Q: What does GGA-PBE give for In₂Ga₂NAs₃ [No. 6]?
A: The volume is 22.8 Å^3/atom.

Q: What does PET-OMat-S (machine-learned potential) give for Si9Ge3N16 [P1] (-1% biaxial strain in the (100) plane)?
A: The volume is 11.0 Å^3/atom.

Q: What does PET-OMat-S (machine-learned potential) give for VNiSi [F-43m]?
A: The Voigt–Reuss–Hill shear modulus is 72.48 GPa, the Young's modulus (Voigt–Reuss–Hill average) is 188.6 GPa, the elastic tensor component C11 is 237.9 GPa, the elastic tensor component C12 is 118.4 GPa, the elastic tensor component C44 is 82.46 GPa and the ν_VRH is 0.301.

Task: estimate the GGA-PBEsol result for ZrV₂H₄ [No. 88] (remark: doubtful: it includes the strain energy of another functional's geometry).
Answer: enthalpy of formation -0.48 eV per atom

Task: estimate the LDA result for orthorhombic dinickel germanide (remark: doubtful: the average over energy may be far from the value at the Fermi level itself, and can even change the other way).
Answer: density of states within about 0.4 eV of the Fermi energy 0.494 states/eV per atom

Q: What does GGA-PBEsol give for cubic barium zirconium oxide [No. 221] (remark: without LO-TO splitting)?
A: The highest Γ-point phonon frequency is 500 cm⁻¹.
Measurements on BaZrO3 (Pm-3m) find a highest zone-centre phonon of 516 cm⁻¹ (cubic perovskite, single crystal, infrared reflectivity with Kramers-Kronig analysis).

Task: estimate the LDA result for Ga2Al2N3As [Pm].
Answer: density of states within about 0.2 eV of the Fermi energy 0.046 states/eV per atom

Q: What does PET-OMat-S (machine-learned potential) give for sodium lutetium sulfide [No. 166] (remark: without LO-TO splitting)?
A: The highest Γ-point phonon frequency is 278 cm⁻¹.